Pt₄S₄Se₃Te (Pm), substitutional chlorine on the sulfur site (Cl_S) (site 3 of 4), 1 in 8
functional: mBEEF
remark: doubtful: it includes the strain energy of another functional's geometry
substitution energy E_sub: 0.4 eV

BaLaNO(100) (Pca2₁), 11.1 Å film
functional: PBEsol
surface formation energy: 0.6 J m-2

SnSi₅C₂Ge₄ (P1), neutral missing silicon atom (V_Si) (site 4 of 5), 24-atom cell
functional: LDA
DOS near EF (about ±0.4 eV): 0.155 states/eV per atom

TiW₃(0001) (R3̄m), 3.7 Å film
functional: WC
remark: doubtful: it includes the strain energy of another functional's geometry
surface formation energy: 3.5 J m-2

Hf₂TiNbSi₈ (Pm), substitutional scandium on the hafnium site (Sc_Hf) (site 1 of 2), 1 in 4
functional: HSE06
DOS near EF (about ±0.4 eV): 0.238 states/eV per atom

RbKAuP (Ama2), substitutional sulfur on the phosphorus site (S_P), 1 in 8
functional: r2SCAN
a-axis lattice constant: 6.218 Å
b-axis lattice constant: 7.574 Å
lattice parameter c: 9.999 Å
average distance from the dopant site to its 2 nearest neighbors: 2.547 Å
atomic volume change ΔΩ/Ω0: -0.994 %

ScRh₂CoB (P4/mmm), substitutional manganese on the rhodium site (Mn_Rh), 1 in 12
functional: SevenNet-l3i5 (machine-learned potential)
substitution energy E_sub: 1.0 eV

Ca₂MgO₃(001) (Immm), 14.6 Å film
functional: HSEsol
calculated band gap Eg: 3.2 eV

AgZnVO₄(100) (I4̄), 5.1 Å film
functional: r2SCAN
EA: 4.3 eV

Y2GeCl2 (R-3m), sheet, 1 layer
functional: r2SCAN
EA: 4.0 eV

Au₃In₄Sb₂ (P3m1), substitutional nickel on the gold site (Ni_Au) (next to 7 In and 1 Sb), 1 in 12
functional: r2SCAN+rVV10
substitution energy E_sub: 0.0 eV

anatase-type ZrO₂(110), 4.2 Å film
functional: r2SCAN
EA: 2.3 eV
experiment: ZrO2 (phase not stated): electron affinity 2.5 eV

MgPd₃Cu₂(101̄0) (P3̄m1), 11.1 Å film
functional: LDA
remark: doubtful: it includes the strain energy of another functional's geometry
surface formation energy: 2.2 J m-2

Mn₄Co₃Ni(100) (I4/mmm), 4.0 Å film
functional: r2SCAN+rVV10
net spin moment: 2.7 Bohr magnetons per atom

ScZr4In (Cmmm), (010) surface, 21.2 Å film
functional: r2SCAN+SOC
remark: doubtful: it includes the strain energy of another functional's geometry
surface formation energy: 2.0 J m-2

Ni2B (Pnma)
functional: optB86b-vdW
calculated band gap Eg: 0.0 eV
experiment: Ni2B (I4/mcm): band gap 0 eV (metallic, no gap)

MgLa₂VO₆(112̄0) (R3̄), 11.1 Å film
functional: r2SCAN
VBM depth below vacuum: 4.1 eV

Ba₂ZnAsSb(010) (P2₁/m), 11.5 Å film
functional: vdW-DF3-opt2
EA: 3.1 eV

MnFe3Co2 (Cmmm)
functional: vdW-DF-cx
DOS near EF (about ±0.2 eV): 0.808 states/eV per atom
electron spin polarization in an energy window around EF: 35.57 %
maximum local spin moment: 2.661 μ_B

Zr₂Ti₂VN₅ (I4mm), neutral vanadium-on-zirconium antisite (site 1 of 2), 50-atom cell
functional: r2SCAN
mean outward NN displacement Δr around the defect: -0.048 Å
greatest distance moved by any host atom: 0.103 Å

Mg₂TiRh₄In (P4/mmm), substitutional gallium on the indium site (Ga_In), 1 in 4
functional: PBEsol
substitution energy E_sub: -0.5 eV

V2CdBr6, neutral V-on-Br antisite (next to 3 V) in a sheet, 27-atom cell
functional: PBEsol
remark: not the ground state; doubtful
EA: 4.0 eV

CuAlCl₄ (I4̄), substitutional titanium on the aluminum site (Ti_Al), 1 in 5
functional: r2SCAN0
remark: doubtful
calculated widest DOS gap near the Fermi level EF: 3.664 eV
experiment: undoped CuAlCl4 (P-42c): optical gap 4.3 eV (powder, diffuse reflectance edge)

TaPt₂(001) (Immm), 12.7 Å film
functional: r2SCAN
DOS near EF (about ±0.2 eV): 0.820 states/eV per atom

SnSiBi₂Te₆ (P31m)
functional: r2SCAN+rVV10
remark: doubtful
electron effective mass m*: 0.12 m_e

GeCu₂O₄ (C2/c), substitutional niobium on the germanium site (Nb_Ge), 1 in 4
functional: HLE17
remark: doubtful
net spin magnetisation per cell: 0.002 μ_B
maximum local spin moment: 0.522 μ_B

TbB₁₂ (Fm3̄m)
functional: LDA+U
DOS near EF (about ±0.4 eV): 0.280 states/eV per atom
maximum local spin moment: 6.064 μ_B

SrMgIrO₆(112̄0) (P312), 10.4 Å film
functional: rMS-RPBEl
EA: 4.8 eV

TaCl₃Br (Immm), substitutional sulfur on the bromine site (S_Br), 1 in 8
functional: r2SCAN+D3(BJ)-ATM
net spin magnetisation per cell: 1 μ_B
maximum local spin moment: 0.282 μ_B

In₆PSb₅(110) (C2/m), 7.9 Å film
functional: MACE-MPA-0 (machine-learned potential)
surface formation energy: 0.2 J m-2

Fe₄PdNi₅(110) (Pmmm), 4.1 Å film
functional: HSE06
DOS near EF (about ±0.2 eV): 0.246 states/eV per atom
electron spin polarization in an energy window around EF: -7.68 %
maximum local spin moment: 3.445 μ_B

YScAgCu (F-43m)
functional: PBEsol
atomic volume: 20 Å3/atom